Computed values

Crystal	Symmetry	Case	measured	Method	Volume per atom [A^3/atom]
iridium diboride	C2/m	-	-	r2SCAN+rVV10	9.3
CdThF6	P-6m2	-	-	DFT-r2SCAN	12.7
Dy5Tl3	I4/mcm	nonmagnetic calculation	-	DFT-r2SCAN	27.9
La2BiI2	P-3m1	-	-	rev-vdW-DF2	39.8
Sr4Ca2Se3Cl6	C2/m	-	-	r2SCAN+rVV10	28.7
thorium nitride fluoride	Pnma	-	-	DFT-r2SCAN	15.0
LaNiGa	Pnma	-	LaNiGa (P21/c): volume = 20.64 Å³/atom (diffraction)	DFT-r2SCAN	19.6
Ti2MoSn	P4/mmm	-	-	DFT-r2SCAN	17.2
TlScF6	R-3	-	-	optB86b-vdW	14.9
AuBe	Pm-3m	-	AuBe (P213): volume = 12.71 Å³/atom (diffraction)	DFT-r2SCAN	12.8
ordered Ba0.5Ca0.5Pt	Pmmn	-	-	DFT-r2SCAN	26.3
ErCuAs2	P4/nmm	-	volume = 18.30 Å³/atom (293 K, diffraction)	DFT-r2SCAN	18.2